Calculated properties

ZrTaSiGe [Pmm2], +0.5% biaxial strain in the (010) plane by PBEsol → average volume per atom 17 Å^3/atom
K3MoF6 [Fm-3m], at 5 GPa by MACE-MPA-0 (machine-learned potential) → average volume per atom 18 Å^3/atom
La2O3 [No. 115] by PBEsol → average volume per atom 18 Å^3/atom; vs measured: La2O3 (Ia-3): volume = 18.62 Å³/atom (diffraction)
Ta2Cl [No. 12] by SevenNet-l3i5 (machine-learned potential) → average volume per atom 18 Å^3/atom
colquiriite-type LiSrAlF6 by PBE → average volume per atom 13 Å^3/atom
NaLiMn2O4 [P2/m] by PBE → average volume per atom 11 Å^3/atom
Pb2TiZrO6 [No. 99] by SevenNet-0 (machine-learned potential) → average volume per atom 14 Å^3/atom
Na6AsPO8 [No. 195], at 5 GPa by PBEsol → average volume per atom 12 Å^3/atom
ordered CdS0.5Se0.5 [No. 24], -2% biaxial strain in the (001) plane by PET-OMat-S (machine-learned potential) → average volume per atom 28 Å^3/atom
HfTaNb2N4 [No. 12], +1% uniaxial strain along [100] by PET-OMat-S (machine-learned potential) → average volume per atom 11 Å^3/atom
In2SeS [P-6m2] by PET-OMat-S+D3(BJ) (machine-learned potential) → average volume per atom 28 Å^3/atom
ZrPtS4 [No. 10] by PBE+D3(BJ) → average volume per atom 20 Å^3/atom
ordered W0.25Mo0.75N [No. 10], +3% uniaxial strain along [010] by PBE → average volume per atom 10 Å^3/atom
Tl2InGaSe4 [No. 121], +4.5% uniaxial strain along [001] by SevenNet-0 (machine-learned potential) → average volume per atom 29 Å^3/atom
La2Zr2O7 pyrochlore, +1.5% uniaxial strain along [001] by r2SCAN → average volume per atom 14 Å^3/atom; vs measured: unstrained La2Zr2O7 (Fd-3m): volume = 14.35 Å³/atom (diffraction)
TiTaSiGe [No. 47], -1% biaxial strain in the (010) plane by PBE → average volume per atom 16 Å^3/atom